First-principles data

CdPd₅Zn₂ (space group P4₂/mmc, No. 131)
functional: MACE-MPA-0 (machine-learned potential)
highest zone-centre vibration of the computed cell: 209.2 cm⁻¹
energy relative to the I4/mmm order: -24.01 meV/atom

In₂Te₃ (indium(III) telluride) (space group Cmc2₁, No. 36), +1% (001) biaxial strain, out-of-plane dimension fixed
functional: HSE12
theoretical smallest direct gap: 1.217 eV
measured: unstrained In2Te3 (F-43m): smallest direct gap 1.14 eV (298 K)

Cs₄TlSb₃ (space group Pmm2, No. 25), constrained to the Cs₄TlBi₃ lattice
functional: PBEsol
density of states within about 0.2 eV of the Fermi level: 0.379 states/eV per atom

FeCoIn (space group I4mm, No. 107)
functional: r2SCAN
elastic constant C12: 110.5 GPa
elastic constant C13: 97.12 GPa
elastic constant C33: 160.6 GPa
elastic constant C44: 81.49 GPa
largest spin moment on one atom: 2.969 μB
orbital moment of the most magnetic element: 0.067 μB

Ni₃Cu₃Ga₂ (space group Pmmm, No. 47), -1.5% isotropic strain within the (010) plane
functional: PBEsol
density of states within about 0.2 eV of the Fermi level: 0.376 states/eV per atom
energy relative to the unstrained cell: 4.015 meV/atom
mean in-plane stress, positive in tension: -3.888 GPa

Sb₂CuTe₄ (space group P3m1, No. 156)
functional: r2SCAN
remark: doubtful: it includes the strain energy of another functional's geometry
formation energy: 0.0 eV/atom

hexagonal uranium sesquinitride
functional: OFR2
net magnetic moment: 0.6 μB/atom

In5N2Sb3 (space group Cm)
functional: WC
density of states within about 0.2 eV of the Fermi level: 0.144 states/eV per atom

CoPSe (cobalt phosphoselenide) (space group P2₁/c, No. 14), +2.4% isotropic strain within the (100) plane
functional: r2SCAN
mean in-plane stress, positive in tension: 7.710 GPa

SiTe (silicon monotelluride) (space group Cm, No. 8)
functional: rVV10
lattice constant a: 5.043 Å
lattice constant b: 13.57 Å
lattice constant c: 4.123 Å
density: 4.153 g/cm³
mean distance to the nearest neighbour: 2.478 Å
β of the conventional cell: 118.1 °

Mg₂Hf₂Nb (space group I4/mmm, No. 139)
functional: PET-OMat-S (machine-learned potential)
remark: doubtful: it relaxed to a cell whose proportions differ from the given one's by over 8%
volume: 22 Å³/atom

Mn₈Ru₃Pd (space group P4/mmm, No. 123)
functional: PET-OMat-S (machine-learned potential)
lowest optical phonon at the zone centre (negative if imaginary): 65.50 cm⁻¹

InAlSe3 (space group Cmc21)
functional: r2SCAN+D3(BJ)
formation energy: -0.8 eV/atom

Ba₂AgSbO₆ (space group I4/m, No. 87), uniaxial strain ε = -1.2% along [001]
functional: SCAN0
theoretical smallest direct gap: 3.100 eV

MgSn2Se3 (space group Immm)
functional: PET-OMat-S (machine-learned potential)
volume: 26 Å³/atom

LiVOsSn (space group F4̄3m, No. 216), constrained to the LiNbOsSn lattice
functional: optB88-vdW
theoretical band gap: 0.2 eV

Ti₅Nb (space group Amm2, No. 38)
functional: SevenNet-0 (machine-learned potential)
remark: doubtful; without LO-TO splitting
highest zone-center phonon frequency: 144 cm-1

CoAu₂In (space group Pmmm, No. 47)
functional: LDA
net magnetic moment: 0.0 μB/atom

LaCoGa₆ (space group P4/mmm, No. 123)
functional: PET-OMat-S (machine-learned potential)
elastic constant C44: 40.96 GPa
Poisson's ratio (Hill average): 0.278
longitudinal speed of sound in a polycrystal: 4.383 km/s
transverse speed of sound in a polycrystal: 2.429 km/s
elastic Debye temperature: 304.1 K

La₃Al₁₅Ti₅O₃₇ (space group Cc, No. 9)
functional: MACE-MPA-0 (machine-learned potential)
volume: 11 Å³/atom
measured: volume 9.93 Å³/atom (293 K, diffraction)

La₂LuAlO₆ (space group I4/m, No. 87)
functional: PBEsol
theoretical band gap: 3.1 eV

Cr2N (space group P42/mnm)
functional: PBEsol+DMFT
largest lasting moment of a d shell in the paramagnet: 0.605 μB
largest instantaneous moment of a d shell: 2.092 μB
mass enhancement of the quasiparticles: 1.690

Ti6AgAu (space group Pm-3)
functional: LDA
remark: doubtful: it includes the strain energy of another functional's geometry
formation energy: -0.2 eV/atom

ordered Sn₀.₂₅Ge₀.₁₂₅Si₀.₆₂₅ (space group Ima2, No. 46)
functional: PET-MAD-S 1.6 (machine-learned potential)
shear modulus (Hill average): 38.55 GPa
Young's modulus (Hill average): 97.59 GPa
highest zone-centre vibration of the computed cell: 441.6 cm⁻¹
energy relative to the Amm2 order: 7.211 meV/atom
Poisson's ratio (Hill average): 0.266
Vickers hardness (empirical estimate): 5.821 GPa